1. monoclinic PdV2O6 in C2/c, #15: DFT-r2SCAN shear modulus 19 GPa, Young's modulus 51 GPa
2. ZnNiAl4O8 in F-43m: r2SCAN+U density 4.52 g/cm³, energy above competing phases 31 meV/atom
3. Bi2S3 in R-3m: DFT-HSE06 calculated band gap 1.3 eV [experiment: Bi2S3 (Pnma): band gap 1.29 eV (powder, diffuse reflectance)]
4. CsCl-type YZn, nonmagnetic calculation: DFT-r2SCAN volume 23 Å³ per atom [experiment: YZn (Pm-3m): volume 22.90 Å³/atom (diffraction)]
5. monoclinic Cu2ZrTe3 in C2/m, #12: r2SCAN+rVV10 volume 25 Å³ per atom
6. Fe4Ga in I4/m: DFT-r2SCAN density 8.00 g/cm³, energy above competing phases 69 meV/atom, cohesive energy 4.33 eV/atom, states at Fermi level 0.62 per eV per atom
7. orthorhombic ScAsTe in Pnma, #62: r2SCAN+rVV10 formation energy -1.1 eV per atom
8. monoclinic Na2Pb3I8 in C2/m, #12: r2SCAN+rVV10 shear modulus 6 GPa, Young's modulus 15 GPa